First-principles data

1T-HfTe2 (space group P-3m1)
functional: SCAN+rVV10
near-Fermi-level density of states (DOS, window half-width ≈ 0.2 eV): 0.201 states/eV per atom
avg. Fermi velocity v_F: 3.903 10⁵ m/s

3C-barium ruthenate, at 12 GPa
functional: DFT-PBEsol
magnetization M: 0.20 μ_B/atom
measured: BaRuO3 (3C cubic perovskite, Pm-3m) at ambient pressure: saturation moment per atom = 0.16 μB

C22H8NiO6S12 (space group P21/c), at 3 GPa
functional: DFT (LDA)
volume: 11.5 Å³ per atom
measured: C22H8NiO6S12 (P21/c) at ambient pressure: volume = 14.38 Å³/atom (290 K, diffraction)

CrVW3N5 (space group R3m, rhombohedral), at 4.5 GPa
functional: PET-OMat-S (machine-learned potential)
remark: not the ground state
volume: 9.6 Å³ per atom